Computed values

We ran hybrid DFT (HSE06) on triclinic RhCr<sub>7</sub>Mn<sub>16</sub>O<sub>32</sub> (space group P-1, No. 2) (remark: the magnetic order is undecided) and found that its largest atomic magnetic moment is 4.03 μB, its saturation magnetization is 0.06 T and its energetic preference for ferromagnetism over the lowest-lying alternative ordering is -44 meV per magnetic atom.
When orthorhombic Hg<sub>5</sub>Gd<sub>3</sub> (space group Cmcm, No. 63) is calculated with DFT (r2SCAN) (remark: the magnetic order is undecided), the largest atomic magnetic moment is 7.24 μB, the saturation magnetization is 0.00 T, the magnitude of the spin polarisation of the Fermi-level density of states is 0.00 % and the energetic preference for ferromagnetism over the lowest-lying alternative ordering is -28 meV per magnetic atom.
We ran DFT (r2SCAN) on Gd2Co7-type Ni<sub>7</sub>Pr<sub>2</sub> (remark: 4f moments left out) and found that its largest atomic magnetic moment is 0.49 μB, its saturation magnetization is 0.15 T, its magnitude of the spin polarisation of the Fermi-level density of states is 44 % and its energetic preference for ferromagnetism over the lowest-lying alternative ordering is 30 meV per magnetic atom. In experiments on Ni7Pr2 (phase not stated), the saturation moment per atom is 0.484 μB.
When GdGa (space group Cmcm) is calculated with DFT (r2SCAN), the largest atomic magnetic moment is 7.25 μB, the saturation magnetization is 1.83 T, the magnitude of the spin polarisation of the Fermi-level density of states is 16 % and the energetic preference for ferromagnetism over the lowest-lying alternative ordering is 6 meV per magnetic atom. Measurements on it find an ordered moment of 6.7 μB (for Gd, give or take 0.4, at 3.6 K, by neutron diffraction, on a powder).